First-principles data

tetragonal Ba₃Fe₂S₆ (space group #139) was studied in optPBE-vdW (remark: not the ground state), where its volume equals 25.5 Å³ per atom. Within PBEsol, trigonal ZnHfN₂ (space group #156) is found to have a volume of 11.9 Å³ per atom. CaCdZnS3 (space group Cm) was studied in MS0, where its volume equals 25.3 Å³ per atom. tetragonal Mg₆AlSn (space group #123) was studied in PET-OMat-S (machine-learned potential), where its volume equals 21.8 Å³ per atom. Within LDA, IrCu3 (space group Pm-3m) is found to have a volume of 11.7 Å³ per atom. tetragonal LaY₄Ag (space group #123) was studied in r²SCAN, where its volume equals 31.0 Å³ per atom. Within HISS, rhombohedral Ru₂CoCu (space group #166) (remark: doubtful) is found to have a volume of 13.3 Å³ per atom. monoclinic SrInClBr₂ (space group #11) was studied in r²SCAN, where its volume equals 34.5 Å³ per atom. K4H2ClBr (space group P2/m) was studied in PET-OMat-S (machine-learned potential), where its volume equals 29.5 Å³ per atom. Within r²SCAN, monoclinic CuCdAlTe₃ (space group #8) is found to have a volume of 29.8 Å³ per atom. Within r²SCAN, Ti3Ir2ZnGa2Al (space group Amm2) is found to have a volume of 15.0 Å³ per atom. Within TM, rhombohedral LaAuO₂ (space group #166) (under an applied pressure of 4 GPa) is found to have a volume of 18.6 Å³ per atom. Within rSCAN, CsS (space group P-6m2) is found to have a volume of 39.5 Å³ per atom. As measured, CsS (Immm) has a volume of 43.97 Å³/atom (diffraction). Within MACE-MPA-0 (machine-learned potential), La2Co2PbSi (space group P4mm) is found to have a volume of 22.6 Å³ per atom. Within HISS, fcc gold is found to have a volume of 17.5 Å³ per atom. As measured, it has a volume of 16.96 Å³/atom (diffraction). Within PBEsol, tetragonal Cs₂TeCl₄I₂ (space group #87) is found to have a volume of 35.8 Å³ per atom.